We ran DD-RSH-CAM on Ca$_{5}$(BO$_{3}$)$_{3}$F (Cm, #8) (at the r²SCAN equilibrium geometry) and found that its computed E$_{g}$ (direct) is 8.36 eV.
When CZTS (I-4, #82) is calculated with HSE06+D3, the computed E$_{g}$ (direct) is 1.54 eV.
We ran HSE06 on apatite calcium fluoride phosphate and found that its computed E$_{g}$ (direct) is 7.47 eV.
When copper cobalt tin sulfide (I-42m, #121) is calculated with HSEsol, the computed E$_{g}$ (direct) is 1.72 eV.
Measurements on CdCl2 (R-3m) find a band gap of 6.4 eV (single crystal, near-normal-incidence reflectance). When cadmium chloride (R-3m, #166) (using the r2SCAN-rVV10 relaxed structure) is calculated with DD-r²SCANH with spin-orbit coupling, the computed E$_{g}$ (direct) is 6.65 eV.
We ran G0W0@r²SCAN on spinel cadmium chromium sulfide (at the r²SCAN equilibrium geometry) and found that its computed E$_{g}$ (direct) is 2.31 eV.
In experiments on Y2O3 (Ia-3), the band gap is 5.5 eV. We ran vdW-DF2 on C-type yttrium oxide and found that its computed E$_{g}$ (direct) is 3.93 eV.
We ran revPBE on orthorhombic beryllium silicon nitride and found that its computed E$_{g}$ (direct) is 5.36 eV.
When Cs$_{2}$Sb (Pnma, #62) (using the r2SCAN-rVV10 relaxed structure) is calculated with HISS, the computed E$_{g}$ (direct) is 1.10 eV.
Experimentally, Ag2WO4 (Fd-3m) has a band gap of 3.21 eV (powder, diffuse reflectance). When γ-Ag2WO4 (Fd-3m) is calculated with r²SCAN+rVV10, the computed E$_{g}$ (direct) is 2.04 eV.
Experiment gives SrFe12O19 (P63/mmc) a smallest direct gap of 1.7 eV. When strontium hexaferrite (SrFe$_{12}$O$_{19}$) is calculated with PBE+U, the computed E$_{g}$ (direct) is 1.67 eV.
When SbI3 (R-3) is measured, the band gap is 2.2 eV. We ran GLLB-SC on rhombohedral antimony triiodide (using the r2SCAN-rVV10 relaxed structure) and found that its computed E$_{g}$ (direct) is 3.18 eV.
In the lab, Cu2CdSiS4 (Pmn21) shows a band gap of 2.45 eV (orthorhombic). When wurtz-stannite Cu$_{2}$CdSiS$_{4}$ is calculated with optB88-vdW, the computed E$_{g}$ (direct) is 0.94 eV.
Measurements on B4C (R-3m) find a band gap of 2.09 eV (boron carbide, exact stoichiometry not stated; later revised value). We ran G0W0@HSE06 on rhombohedral boron carbide (at the r²SCAN equilibrium geometry) and found that its computed E$_{g}$ (direct) is 2.88 eV.
We ran r²SCAN0 on lithium hydroxide (P4/nmm, #129) and found that its computed E$_{g}$ (direct) is 7.18 eV.
When Co4Nb2O9 (P-3c1) is calculated with r²SCAN+D4, the computed E$_{g}$ (direct) is 1.04 eV.
When SrZrO3 (Pnma) (on the r2SCAN structure) is calculated with QSGW with the vertex, the computed E$_{g}$ (direct) is 6.87 eV.
As measured, TlCl (Pm-3m) has a smallest direct gap of 3.41 eV (CsCl structure, 4.2 K, X6+ to X6-). We ran evGW0 on CsCl-type thallium chloride (using the r2SCAN-rVV10 relaxed structure) and found that its computed E$_{g}$ (direct) is 3.80 eV.
We ran B3LYP on rubidium hexafluorozirconate (P-3m1, #164) and found that its computed E$_{g}$ (direct) is 9.32 eV.
When Pb$_{3}$(B$_{3}$O$_{7}$)(NO$_{3}$) (Pnma, #62) (at the r²SCAN equilibrium geometry) is calculated with DD-RSH-CAM with spin-orbit coupling, the computed E$_{g}$ (direct) is 5.72 eV.
We ran HSE06 with spin-orbit coupling on ZrSe3 (P21/m) (on the r2SCAN+rVV10 structure) and found that its computed E$_{g}$ (direct) is 1.31 eV.
In experiments on Cu2ZnSiS4 (Pmn21), the smallest direct gap is 3.39 eV (wurtz-stannite, single crystal, E perpendicular to c, extrapolated to 0 K, piezoreflectance). We ran B3LYP on orthorhombic copper zinc silicon sulfide (at the r²SCAN equilibrium geometry) and found that its computed E$_{g}$ (direct) is 3.00 eV.
We ran B3LYP on ilmenite-type nickel titanate (structure optimized with r2SCAN+U) and found that its computed E$_{g}$ (direct) is 4.35 eV.
In the lab, CuN3 (I41/a) shows a band gap of 4.17 eV. When CuN3 (I41/a) (on the r2SCAN structure) is calculated with r²SCAN0, the computed E$_{g}$ (direct) is 3.20 eV.
We ran r²SCAN+rVV10 on BaGa$_{2}$Si$_{2}$O$_{8}$ (C2/c, #15) and found that its computed E$_{g}$ (direct) is 4.77 eV.
When Pb$_{2}$MnO$_{4}$ (P-42$_{1}$c, #114) is calculated with PBE0, the computed E$_{g}$ (direct) is 3.33 eV.
In the lab, BN (hexagonal (layered), P63/mmc) shows a smallest direct gap of 6.42 eV (film, 300 K, photocurrent excitation spectroscopy). When zinc-blende boron nitride is calculated with r²SCANh, the computed E$_{g}$ (direct) is 10.50 eV.
When Tl$_{2}$BiP$_{2}$S$_{7}$ (C2/c, #15) (using the r2SCAN-rVV10 relaxed structure) is calculated with CAM-B3LYP, the computed E$_{g}$ (direct) is 5.45 eV.
We ran B3LYP on magnesite (MgCO3) (R-3c) and found that its computed E$_{g}$ (direct) is 7.99 eV.
When strontium hydroxide (Pnma, #62) is calculated with LDA, the computed E$_{g}$ (direct) is 4.49 eV.
We ran PBE on potassium tungstate (C2/m, #12) and found that its computed E$_{g}$ (direct) is 4.69 eV.
As measured, KClO3 (P21/m) has a band gap of 8.0 eV (reflection and photoemission yield spectra). We ran HSE06 on monoclinic potassium chlorate (P2$_{1}$/m, #11) and found that its computed E$_{g}$ (direct) is 7.40 eV.